Computed values

## BaHf(BO3)2 (R-3c)
DD-RSH-CAM with spin-orbit coupling results
computed bandgap energy: 8.7 eV

## Al2SbP (I-42d, tetragonal), start: r²SCAN
G₀W₀@r2SCAN results
minimum direct G0W0 band gap (r2SCAN starting point): 2.06 eV
Eg,dir − Eg (G0W0 on r2SCAN): 0.00 eV

## Na4WO5 (P-1, triclinic)
HSE06, on the structure from r2SCAN results
electronic contribution to the relative permittivity at the HSE06 level: 3.06

## Ni5Pt3 (P4/mmm)
r2SCAN results
formation enthalpy: -0.1 eV per atom

## CuMnBr4 (I-4)
r2SCAN results
mean atomic volume: 32 A^3/atom

## NaBa4Cd3 (P4/mmm, tetragonal)
r2SCAN results
electrical resistivity at 300 K: 68 μΩ-cm

## Cu2GaBS4 (I-4, tetragonal), temperature: 300, mass of: B, mass: 3.0
Boltzmann equation in r2SCAN, with B's mass set to 3 results
directionally averaged κL at 300 K from the r2SCAN phonon BTE with one element's mass altered: 6.97 W/(m·K)
phonon thermal conductivity κph in the highest-κ direction at 300 K, from the Boltzmann equation with r2SCAN and a modified mass for one element: 7.28 W/(m·K)
lattice thermal conductivity along the least conductive direction at 300 K (BTE, r2SCAN, one element's atomic mass modified): 6.81 W/(m·K)
r2SCAN-BTE phonon thermal conductivity anisotropy factor (highest/lowest direction) at 300 K after changing the atomic mass of one element: 1.07
mean phonon thermal conductivity of the isotopically pure crystal at 300 K from the Boltzmann transport equation in r2SCAN, with the mass of one element altered: 7.06 W/(m·K)
mean phonon Γ/ω at 300 K (r2SCAN BTE, atomic mass of one species altered): 1.90 %

## Ni4Pt7 (P-1, triclinic)
r2SCAN results
formation enthalpy: -0.1 eV per atom

## ZrTi3 (P6/mmm, hexagonal)
r2SCAN results
mean atomic volume: 19 A^3/atom

## LaMn2Ge2 (I4/mmm), (104) surface
r2SCAN results
surface energy σ: 1.1 J m-2

## IrAl3 (P63/mmc, hexagonal)
LDA results
modulus of elasticity in shear: 52 GPa
E: 142 GPa

## Cu2GaAlTe4 (I-4, tetragonal)
HSE06 results
computed bandgap energy: 1.6 eV
experiment: Cu2GaAlTe4 (alloy, I-42d): band gap = 1.42 eV (nanostructure)

## Tl2Te3 (dithallium tritelluride) (C2/c, monoclinic)
vdW-DF-cx results
mean atomic volume: 32 A^3/atom
experiment: Tl2Te3 (Cc): volume = 32.91 Å³/atom (diffraction)

## AgZn2GaSe4 (I-42m)
a photodiode's simulation (drift-diffusion, with HSE06's gap and carriers and r2SCAN's spectrum) results
remark: for evenly absorbed light, since the calculation absorbs none
photodiode 3 dB bandwidth: 4.30 GHz
saturation photocurrent per unit area: 691.7 A/cm²

## LaTeF (P63/mmc, hexagonal)
r2SCAN results
magnetization M: 0.0 Bohr magnetons per atom

## CuC4N2H4Cl2 (C2/m, monoclinic)
r2SCAN+rVV10 results
phonon mean free path at which the normalized cumulative κL reaches 0.5 (BTE with r2SCAN, T = 300 K): 9.1 nm
τ_4ph⁻¹/τ_tot⁻¹ for heat-carrying modes (r2SCAN-BTE, T = 300 K): 29.2 %

## Ho4Sb3Te (Pmmm, orthorhombic)
r2SCAN results
electrical resistivity at 300 K: 20 μΩ-cm

## Y2IrGa3 (P63/mmc, hexagonal)
r2SCAN results
magnetization M: 0.0 Bohr magnetons per atom

## (121) SrMg5Sn2 surface (Immm, orthorhombic)
r2SCAN results
surface energy σ: 0.6 J m-2

## C54-titanium disilicide
PBEsol results
modulus of elasticity in shear: 121 GPa
E: 288 GPa
experiment: shear modulus = 115 GPa, Young's modulus = 260 GPa

## La2Pd15Cd2 (R-3m)
r2SCAN results
formation enthalpy: -0.4 eV per atom

## kesterite Cu2BeSnSe4
HSE06 results
mean atomic volume: 22 A^3/atom

## Pb8Ti8O23 (Pmm2, orthorhombic)
HSE06 results
computed bandgap energy: 1.4 eV

## Ta4GaC2 (Cmcm, orthorhombic)
the Boltzmann equation for a metal (on r2SCAN's electron-phonon coupling, with PBEsol's spin-orbit correction) results
r2SCAN electron mean free path at 300 K, including any spin-orbit correction: 4.9 nm
intrinsic (phonon-limited) resistivity ρe-ph at T = 300 K (r²SCAN plus SOC correction, if any): 51.09 μΩ-cm
300 K resistivity of 8-nm-wide square nanowires from r2SCAN, corrected for spin-orbit interaction where applicable: 50.9 μΩ-cm
τ_Drude (300 K, r2SCAN, SOC-corrected where applicable): 10.4 fs
ρ_max/ρ_min over crystal directions: 2.41
phonon-limited resistivity along the most conductive direction at 300 K: 34.66 μΩ-cm

## KSi3As3 (Pbam, orthorhombic)
Boltzmann equation in r2SCAN results
coherence fraction κC/(κP + κC) at 300 K from r2SCAN BTE calculations: 4.85 %
highest-to-lowest directional ratio of lattice thermal conductivity κl at 300 K obtained by solving the BTE with r2SCAN force constants: 11.16
lattice thermal conductivity along the least conductive direction at 300 K (BTE, r2SCAN): 0.54 W/(m·K)
mean phonon Γ/ω at 300 K (r2SCAN BTE): 1.58 %
r2SCAN BTE lattice thermal conductivity at 300 K, averaged over x, y and z: 2.61 W/(m·K)
r²SCAN κl,avg at T = 300 K and grain size d = 50 nm: 1.8 W/(m·K)

## Li2CaBr4 (Cmmm, orthorhombic)
r2SCAN results
bulk modulus B0: 20 GPa

## CaAu3In3 (Pmmn)
r2SCAN results
phonon-limited resistivity at 300 K along the most conductive direction (r2SCAN): 17.05 μΩ-cm

## B20 RuGe (P213)
Boltzmann equation in the hybrid HSE06 results
coherence (tunnelling) conductivity normalised to total κL at 300 K (HSE06 + BTE): 1.31 %
max/min LTC anisotropy at 300 K (DFT-HSE06 + BTE): 1.00
lowest directional lattice thermal conductivity at 300 K from the Boltzmann transport equation with HSE06: 11.66 W/(m·K)
avg. phonon linewidth/frequency (300 K, BTE, HSE06): 0.53 %
orientationally averaged κph at T = 300 K from the BTE with HSE06 force constants: 11.66 W/(m·K)
isotropically averaged κph for 50 nm grains at 300 K at the HSE06 level: 6.2 W/(m·K)

## Sc2OsSn (P4/mmm, tetragonal)
r2SCAN results
remark: with spin-orbit coupling
energy above the convex hull of competing phases: 60 meV atom⁻¹

## ScV2O6 (P21/c)
r2SCAN+U results
formation enthalpy: -2.8 eV per atom

## AgCuGa2O4 (P-6m2, hexagonal)
PBEsol, with HSE06's band energies results
percentage of n-type resistivity due to acoustic-phonon scattering, rounded to the nearest 5%: 10 %
electron momentum relaxation time: 56 fs
μn from full matrix elements, maximum over axes: 260 cm²/(V s)
magnitude of the thermoelectric power α for electron doping of 10¹⁸ cm⁻³ within that model: 340 μV K⁻¹
m*_DOS (electrons, HSE06 bands): 0.47 mₑ
basal-plane electron mobility (tetragonal, trigonal or hexagonal crystal): 180 cm²/(V s)

## CaLaFeSbO6 (P1)
r2SCAN+U, with HSE06's ε∞ results
highest phonon frequency at Γ with the non-analytical term correction: 703 cm^-1
Pekar factor 1/ε∞ − 1/ε_0: 0.1918